First-principles data

Compound  Space group  Case  experiment  Functional  Calculated minimum vertical band gap [eV]
indium aluminum nitride (InAlN2)  Pmc2_1  -  Al0.5In0.5N (alloy, wurtzite, P63mc): optical gap 2.56 eV (film, sputtered on sapphire, degenerate n-type 10^20-10^21 cm-3, Burstein-Moss shifted)  r2SCAN0  3.562
magnesium zinc oxide (Mg2ZnO3)  P-3m1  [0001] axis strained uniaxially by -3.6%  -  GW (G0W0 from PBE)  5.073
Cd7Se2Te5  R3m  at the lattice parameters of Hg7Se2Te5  Cd7Se2Te5 (alloy, F-43m): band gap 1.39 eV (film, 295 K, band-edge)  PBE  0.212
lead chloride (PbCl2)  -  two-dimensional crystal, biaxial in-plane strain ε = +3%  -  WC  3.619
scandium gallium nitride (Sc2GaN3)  P-3m1  -  -  GW (G0W0 from PBE)  3.012
indium gallium sulfide (InGa3S4)  P3m1  at the lattice parameters of InGa3Se4  -  HSE06  1.428
CsMgF3  Pm-3m  +3% uniaxial strain along [111], other dimensions held  -  HSEsol  8.693
magnesium zinc oxide (MgZn3O4)  Pmm2  at a pressure of 20 GPa  Mg0.25Zn0.75O (alloy, wurtzite, P63mc): band gap 3.8 eV (film, 300 K, optical absorption)  r2SCAN  1.947
GeF2  P4_12_12  -  -  GLLB-SC  6.667
K2Se3  Cmc21  -2% biaxial strain in the (010) plane  -  LDA  0.705
Cd3SSeTe  Imm2  -1% biaxial strain in the (001) plane  -  HSE06@PBE  1.120
BiSbSe2Te  R3m  +2.4% (0001) biaxial strain  unstrained BiSbSe2Te (tetradymite solid solution, R-3m): band gap 0.3 eV (77 K, scanning tunneling spectroscopy)  GW (G0W0 from PBE)  0.505